Computed values

We ran r2SCAN meta-GGA on zirconium tantalum carbide (Zr₃Ta₄C₇) (R3m) (-3% (0001) biaxial strain) and found that its lattice constant a is 3.128 Å, its c-axis length is 56.51 Å, its mass density is 11.25 g/cm^3, its avg. NN distance rNN is 2.233 Å, its minimum distance from C to its nearest neighbors is 2.204 Å and its distance from C to its farthest first-shell neighbor is 2.319 Å.
We ran HSE06 hybrid DFT on SiSn (P-3m1) (-2% uniaxial strain along [11-20]) and found that its lattice constant a is 4.235 Å, its c-axis length is 13.92 Å, its mass density is 4.569 g/cm^3, its avg. NN distance rNN is 2.519 Å, its minimum distance from Si to its nearest neighbors is 2.339 Å and its distance from Si to its farthest first-shell neighbor is 2.611 Å.
Experiment gives unstrained TiO2 (akaogiite, P21/c) a density of 4.72 g/cm³. We ran HSE06 hybrid DFT on baddeleyite-type TiO2 (P21/c) (+1% uniaxial strain along [010]) and found that its lattice constant a is 4.783 Å, its b is 4.901 Å, its c-axis length is 5.009 Å, its mass density is 4.587 g/cm^3, its avg. NN distance rNN is 1.906 Å and its minimum distance from O to its nearest neighbors is 1.868 Å.
As measured, unstrained Ag (Fm-3m) has a density of 10.49 g/cm³ (at STP). As measured, unstrained Ag (P63/mmc) has a = 2.886, c = 10 Å (diffraction). When 4H-Ag (P63/mmc) (-2% uniaxial strain along [11-20]) is calculated with r2SCAN meta-GGA, the lattice constant a is 2.901 Å, the c-axis length is 9.598 Å, the mass density is 10.41 g/cm^3, the avg. NN distance rNN is 2.833 Å, the minimum distance from Ag to its nearest neighbors is 2.833 Å and the distance from Ag to its farthest first-shell neighbor is 2.921 Å.
When Ge₂Si₇C (Imm2) is calculated with r2SCAN meta-GGA, the lattice constant a is 3.715 Å, the b is 3.753 Å, the c-axis length is 26.50 Å, the mass density is 3.181 g/cm^3 and the avg. NN distance rNN is 2.260 Å.
We ran r2SCAN meta-GGA on Ba2LaAcO4I2 (Amm2) and found that its lattice constant a is 6.108 Å, its b is 6.108 Å, its c-axis length is 14.34 Å, its mass density is 5.951 g/cm^3 and its avg. NN distance rNN is 2.689 Å.
In the lab, HCl (cubic, Fm-3m) at ambient pressure shows a density of 1.469 g/cm³ (107 K). We ran r2SCAN+rVV10 on hydrogen chloride (Pnma) (under 1.5 GPa pressure) and found that its lattice constant a is 4.915 Å, its b is 5.404 Å, its c-axis length is 4.734 Å, its mass density is 1.926 g/cm^3, its avg. NN distance rNN is 1.309 Å and its closest interatomic contact involving hydrogen is 1.309 Å.
We ran rev-vdW-DF2 on magnesium tin oxide (MgSn₅O₆) (P4mm) (under 1.5 GPa pressure) and found that its lattice constant a is 3.851 Å, its c-axis length is 13.71 Å, its mass density is 5.832 g/cm^3, its avg. NN distance rNN is 2.171 Å, its minimum distance from Sn to its nearest neighbors is 2.222 Å and its distance from Sn to its farthest first-shell neighbor is 2.260 Å.
We ran r2SCAN meta-GGA on MoRu2Al6 (Fmmm) (-1% biaxial strain in the (001) plane) and found that its lattice constant a is 4.439 Å, its b is 8.371 Å, its c-axis length is 13.60 Å, its mass density is 6.047 g/cm^3, its avg. NN distance rNN is 2.576 Å and its minimum distance from Mo to its nearest neighbors is 2.594 Å.
We ran r2SCAN meta-GGA on the Au-Ag-Zn compound AuAg₄Zn₄ (I4/mmm) and found that its lattice constant a is 8.787 Å, its c-axis length is 3.689 Å, its mass density is 10.38 g/cm^3 and its avg. NN distance rNN is 2.745 Å.
When CaLaAuSSe₂ (Cmcm) (under 6 GPa pressure) is calculated with r2SCAN meta-GGA, the lattice constant a is 4.023 Å, the b is 12.99 Å, the c-axis length is 10.48 Å, the mass density is 6.864 g/cm^3, the avg. NN distance rNN is 2.657 Å and the minimum distance from Au to its nearest neighbors is 2.543 Å.
When Mg₂HfGeO₆ (R3) (uniaxially strained by +2.4% along [0001]) is calculated with HSE06 hybrid DFT, the lattice constant a is 5.103 Å, the c-axis length is 14.15 Å, the mass density is 6.179 g/cm^3, the avg. NN distance rNN is 1.956 Å, the minimum distance from O to its nearest neighbors is 1.864 Å and the distance from O to its farthest first-shell neighbor is 2.219 Å.
We ran r2SCAN+D3(BJ) on zirconium tantalum telluride (Zr₂TaTe₆) (C2/m) and found that its lattice constant a is 15.13 Å, its b is 3.869 Å, its c-axis length is 9.534 Å, its mass density is 7.096 g/cm^3, its avg. NN distance rNN is 2.847 Å and its lattice angle β of the conventional cell is 108.8 degrees.
When silver copper selenide (AgCuSe₆) (C2/m) (-2% (100) biaxial strain) is calculated with r2SCAN+rVV10, the lattice constant a is 14.90 Å, the b is 3.683 Å, the c-axis length is 7.078 Å, the mass density is 5.576 g/cm^3, the avg. NN distance rNN is 2.373 Å and the minimum distance from Ag to its nearest neighbors is 2.644 Å.
We ran r2SCAN meta-GGA on Ni₃AgSb₂Bi (Cm) (uniaxially strained by +1.5% along [001]) and found that its lattice constant a is 12.44 Å, its b is 4.085 Å, its c-axis length is 5.117 Å, its mass density is 9.558 g/cm^3, its avg. NN distance rNN is 2.557 Å and its minimum distance from Ag to its nearest neighbors is 2.678 Å.
When the V-Ru compound V₅Ru₃ (P4/mmm) (+1.5% (001) biaxial strain) is calculated with r2SCAN meta-GGA, the lattice constant a is 3.009 Å, the c-axis length is 11.91 Å, the mass density is 8.594 g/cm^3, the avg. NN distance rNN is 2.587 Å, the minimum distance from Ru to its nearest neighbors is 2.602 Å and the distance from Ru to its farthest first-shell neighbor is 2.609 Å.
In the lab, C10H12N2O4 (P-1) shows a = 4.954, b = 6.419, c = 8.418 Å (single crystal, 294 K, single-crystal X-ray diffraction, on the paper's own axes). We ran r2SCAN+D3(BJ) on C₁₀H₁₂N₂O₄ (P1̄) and found that its lattice constant a is 4.879 Å, its b is 6.259 Å, its c-axis length is 8.029 Å, its mass density is 1.555 g/cm^3 and its avg. NN distance rNN is 1.132 Å.
When indium yttrium aluminum nitride (InYAl₂N₄) (P3m1) (+3% (0001) biaxial strain) is calculated with DFT (PBEsol), the lattice constant a is 3.472 Å, the c-axis length is 10.61 Å, the mass density is 4.703 g/cm^3, the avg. NN distance rNN is 1.993 Å, the minimum distance from Y to its nearest neighbors is 2.145 Å and the distance from Y to its farthest first-shell neighbor is 2.302 Å.
We ran r2SCAN meta-GGA on SrMoW5S8 (P1) (at 10 GPa) and found that its lattice constant a is 6.373 Å, its b is 6.378 Å, its c-axis length is 6.387 Å, its mass density is 8.707 g/cm^3, its avg. NN distance rNN is 2.417 Å and its minimum distance from Sr to its nearest neighbors is 2.755 Å.
When TaSiC₂ (P3m1) is calculated with r2SCAN meta-GGA, the lattice constant a is 3.222 Å, the c-axis length is 27.33 Å, the mass density is 7.873 g/cm^3, the avg. NN distance rNN is 1.961 Å, the minimum distance from Ta to its nearest neighbors is 2.035 Å and the distance from Ta to its farthest first-shell neighbor is 2.212 Å.
When the Ta-Nb-Pd compound Ta₈Nb₂Pd (C2/m) is calculated with r2SCAN meta-GGA, the lattice constant a is 16.66 Å, the b is 3.318 Å, the c-axis length is 7.315 Å, the mass density is 14.81 g/cm^3, the avg. NN distance rNN is 2.836 Å and the lattice angle β of the conventional cell is 105.2 degrees.
We ran DFT (PBEsol) on the V-Cr-Co compound V₄CrCo₃ (P4/mmm) (-2% (001) biaxial strain) and found that its lattice constant a is 2.809 Å, its c-axis length is 11.65 Å, its mass density is 7.816 g/cm^3, its avg. NN distance rNN is 2.457 Å, its minimum distance from V to its nearest neighbors is 2.434 Å and its distance from V to its farthest first-shell neighbor is 2.950 Å.
We ran r2SCAN meta-GGA on the In-Pb compound In₇Pb₅ (Pmm2) and found that its lattice constant a is 3.341 Å, its b is 10.47 Å, its c-axis length is 9.805 Å, its mass density is 8.904 g/cm^3, its avg. NN distance rNN is 3.337 Å and its minimum distance from In to its nearest neighbors is 3.327 Å.
When Bi2TeO6 (Aea2) (-0.75% biaxial strain in the (001) plane) is calculated with r2SCAN meta-GGA, the lattice constant a is 5.344 Å, the b is 16.57 Å, the c-axis length is 5.415 Å, the mass density is 8.886 g/cm^3, the avg. NN distance rNN is 2.047 Å and the minimum distance from O to its nearest neighbors is 1.867 Å.